DFT results

compound & symmetry & method & bulk modulus [GPa] & observed \\
\hline
AlInSe3 & R3m, #160 & rev-vdW-DF2 & 35 & - \\
PbTe & Cmcm, #63 & DFT (LDA) & 46 & PbTe (Fm-3m): bulk modulus = 39.8 GPa \\